Simulation summary

Calculations on PdNiIn2 (#11) with SevenNet-l3i5 (machine-learned potential) yield a lowest optical phonon at the zone centre (negative if imaginary) of 64.57 cm⁻¹.

Calculations on SrY2CoO5 (#71) with PET-OMat-S (machine-learned potential) yield a lowest optical phonon at the zone centre (negative if imaginary) of -60.26 cm⁻¹.

Calculations on InGaSeTe (#160) with PBE+D3(BJ) yield a lowest optical phonon at the zone centre (negative if imaginary) of 40.96 cm⁻¹.

Calculations on CoCu3 (Cmmm) with DFT (PBEsol) yield a lowest optical phonon at the zone centre (negative if imaginary) of 121.6 cm⁻¹.

Calculations on K2ScCuI6 (#225) with DFT (PBEsol) yield a lowest optical phonon at the zone centre (negative if imaginary) of -35.15 cm⁻¹.

With PBE+D3(BJ), we obtain for γ-InSe (+0.5% equibiaxial strain in (0001)) a lowest optical phonon at the zone centre (negative if imaginary) of 39.38 cm⁻¹.

With DFT (PBE), we obtain for RbKSn2O3 (#166) a lowest optical phonon at the zone centre (negative if imaginary) of -58.45 cm⁻¹.

Calculations on Ge5S4Se (#71) with MACE-MPA-0 (machine-learned potential) yield a lowest optical phonon at the zone centre (negative if imaginary) of -93.57 cm⁻¹.

Calculations on ThGeTe (#139) with DFT (PBEsol) yield a lowest optical phonon at the zone centre (negative if imaginary) of -79.59 cm⁻¹.

Calculations on CuAu-ordered Ga2PAs (P-4m2) with DFT (PBEsol) yield a lowest optical phonon at the zone centre (negative if imaginary) of 85.29 cm⁻¹.

Calculations on GaAl3P2As2 (Pm) (-1% biaxial strain in the (001) plane) with DFT (PBE) yield a lowest optical phonon at the zone centre (negative if imaginary) of 87.62 cm⁻¹, a mean electronic relative permittivity of 9.503 and a long-wavelength refractive index (mean over directions) of 3.083.

With DFT (PBEsol), we obtain for Ga2NAs (#156) a lowest optical phonon at the zone centre (negative if imaginary) of 71.30 cm⁻¹.

With PET-OMat-S (machine-learned potential), we obtain for La2PN (#123) a lowest optical phonon at the zone centre (negative if imaginary) of -201.1 cm⁻¹.

With vdW-DF, we obtain for Mg2AsCl (#160) a lowest optical phonon at the zone centre (negative if imaginary) of 47.70 cm⁻¹.

With PET-OMat-S+D3(BJ) (machine-learned potential), we obtain for KLaO2 (#166) a lowest optical phonon at the zone centre (negative if imaginary) of 90.91 cm⁻¹.

With DFT (PBE), we obtain for Ti2CO2 (#119) (pressurized to 2 GPa) a lowest optical phonon at the zone centre (negative if imaginary) of 166.1 cm⁻¹.

With SevenNet-l3i5 (machine-learned potential), we obtain for HgGeO3 (R32) a lowest optical phonon at the zone centre (negative if imaginary) of -60.73 cm⁻¹.

With DFT (PBEsol), we obtain for double perovskite Cs2AgInF6 a lowest optical phonon at the zone centre (negative if imaginary) of 56.67 cm⁻¹, a mean electronic relative permittivity of 2.742, a long-wavelength refractive index (mean over directions) of 1.656 and a birefringence (extraordinary less ordinary index) of 0.000.

Calculations on In2O2Te (#139) with SevenNet-l3i5 (machine-learned potential) yield a lowest optical phonon at the zone centre (negative if imaginary) of -58.69 cm⁻¹.

With DFT (PBEsol), we obtain for TeMoO6 (#99) a lowest optical phonon at the zone centre (negative if imaginary) of -105.5 cm⁻¹.

Calculations on Ni4Cu5Sn3 (#156) with SevenNet-0 (machine-learned potential) yield a lowest optical phonon at the zone centre (negative if imaginary) of -34.32 cm⁻¹.

With non-SCC DFTB (tight binding), we obtain for w-BN a lowest optical phonon at the zone centre (negative if imaginary) of 461.6 cm⁻¹.

Calculations on InAl5As6 (#156) with DFT (PBEsol) yield a lowest optical phonon at the zone centre (negative if imaginary) of 34.88 cm⁻¹.

In the lab, unstrained LiI (Fm-3m) shows an electronic permittivity of 3.8 (tabulated). In the lab, unstrained LiI (NaCl type, Fm-3m) shows a refractive index of 1.955 (at 589 nm, 291 K). Calculations on rock-salt LiI (-1% equibiaxial strain in (001)) with DFT (PBEsol) yield a lowest optical phonon at the zone centre (negative if imaginary) of 145.7 cm⁻¹, a mean electronic relative permittivity of 4.390, a long-wavelength refractive index (mean over directions) of 2.095 and a birefringence (extraordinary less ordinary index) of 0.005.

With DFT (PBE), we obtain for a 2D sheet of TaSe2 a lowest optical phonon at the zone centre (negative if imaginary) of 130.2 cm⁻¹.

Calculations on Co3Pt3Al2 (#69) with MACE-MPA-0 (machine-learned potential) yield a lowest optical phonon at the zone centre (negative if imaginary) of 15.98 cm⁻¹.

Calculations on AlB3N4 (R3m) (at 1.5 GPa) with DFT (PBE) yield a lowest optical phonon at the zone centre (negative if imaginary) of 200.6 cm⁻¹ and a mean electronic relative permittivity of 4.823.

With MACE-MPA-0 (machine-learned potential), we obtain for Ba2CdGeO5 (Pmm2) a lowest optical phonon at the zone centre (negative if imaginary) of -297.9 cm⁻¹.

With DFT (PBEsol), we obtain for GeSiO4 (C2221) (-1% biaxial strain in the (010) plane) a lowest optical phonon at the zone centre (negative if imaginary) of 61.96 cm⁻¹.

With PET-MAD-S 1.6+D3(BJ) (machine-learned potential), we obtain for Ba3CaCl8 (#221) a lowest optical phonon at the zone centre (negative if imaginary) of 26.66 cm⁻¹.

Calculations on PtFe3SiS2 (R-3m) with PET-OMat-S (machine-learned potential) (remark: doubtful: it relaxed to a cell whose proportions differ from the given one's by over 8%) yield a lowest optical phonon at the zone centre (negative if imaginary) of -90.80 cm⁻¹.

In the lab, MgF2 (P42/mnm) shows an electronic permittivity of 1.9 (rutile), a refractive index of 1.39 (at 633 nm) and a size of the birefringence of 0.012 (single crystal, green light, optically positive). Calculations on sellaite (MgF2) with DFT (PBE) yield a lowest optical phonon at the zone centre (negative if imaginary) of 90.72 cm⁻¹, a mean electronic relative permittivity of 1.971, a long-wavelength refractive index (mean over directions) of 1.404 and a birefringence (extraordinary less ordinary index) of 0.012.